First-principles data

r2SCAN+rVV10 run on TlCaCuCl4 (P21/m) finished: volume = 24.6 Å³/atom
r2SCAN meta-GGA run on Sc4Pd3Pt2 (C2/m) finished: volume = 17.3 Å³/atom
r2SCAN+rVV10 run on C8H12Br2O4 (P21/c) finished: volume = 10.4 Å³/atom
r2SCAN meta-GGA run on Ti2NiC (Cmcm) finished: volume = 12.1 Å³/atom
r2SCAN meta-GGA run on Ag4P3Se4 (P-1) finished: volume = 23.5 Å³/atom
r2SCAN+rVV10 run on Y2SeBr2 (R-3m) finished: volume = 27.5 Å³/atom
r2SCAN+rVV10 run on NaTlBeI4 (P21/m) finished: volume = 35.0 Å³/atom
r2SCAN meta-GGA run on Bi(BF4)3 (P63/m) finished: volume = 12.5 Å³/atom
r2SCAN meta-GGA run on YFeGa2 (Cmmm) finished: volume = 18.7 Å³/atom
r2SCAN+rVV10 run on Ag2AuSiSe4 (I-42m) finished: volume = 24.4 Å³/atom
r2SCAN meta-GGA run on Ti2Sn (Cmcm) finished: volume = 18.6 Å³/atom [expt.: Ti2Sn (P63/mmc): volume 17.81 Å³/atom (diffraction)]
r2SCAN meta-GGA run on Mg3AlSn2 (Cmmm) finished: volume = 21.8 Å³/atom
r2SCAN meta-GGA run on Ni5As (C2/m) finished: volume = 11.1 Å³/atom
r2SCAN+rVV10 run on Sr2CaIn2As4 (C2/m) finished: volume = 26.9 Å³/atom
r2SCAN+U run on Ca2ZrMoO6 (P21/c) finished: volume = 12.5 Å³/atom
r2SCAN meta-GGA run on NaAgAs2O6 (C2/c) finished: volume = 13.7 Å³/atom
r2SCAN meta-GGA run on YMgPdAu (F-43m) finished: volume = 19.7 Å³/atom
r2SCAN meta-GGA run on Sc3Ir7Si4 (C2/m) finished: volume = 15.2 Å³/atom
r2SCAN meta-GGA run on PdPt4Cu (P4/mmm) finished: volume = 14.6 Å³/atom
r2SCAN meta-GGA run on AuRu(SO4)2 (P-1) finished: volume = 13.8 Å³/atom
r2SCAN+rVV10 run on Tl5Rh2Cl12 (C2/m) finished: volume = 25.4 Å³/atom
r2SCAN meta-GGA run on Zr6RhP2 (P-62m) finished: volume = 19.1 Å³/atom
r2SCAN+U run on Ti2O3 (C2/m) finished: volume = 11.1 Å³/atom [expt.: Ti2O3 (R-3c): volume 10.44 Å³/atom (diffraction)]
r2SCAN meta-GGA run on Sc3Ni8Ga (R3m) finished: volume = 13.0 Å³/atom
r2SCAN meta-GGA run on TiCo4Ga3 (I4/mmm) finished: volume = 12.0 Å³/atom
r2SCAN+rVV10 run on Lu(NH3)Br3 (P-1) finished: volume = 20.1 Å³/atom
r2SCAN meta-GGA run on Sc3Ag2Zn (P-3m1) finished: volume = 19.5 Å³/atom
r2SCAN meta-GGA run on MnAuZn2 (I-4m2) finished: volume = 15.1 Å³/atom
r2SCAN meta-GGA run on La3Fe2 (C2/m) finished: volume = 28.0 Å³/atom
r2SCAN meta-GGA run on CaRu4B4 (P42/nmc) finished: volume = 11.6 Å³/atom
r2SCAN+rVV10 run on AgSbBrCl6 (C2) finished: volume = 29.8 Å³/atom
r2SCAN meta-GGA run on PdAg3Zn4 (Pmna) finished: volume = 15.3 Å³/atom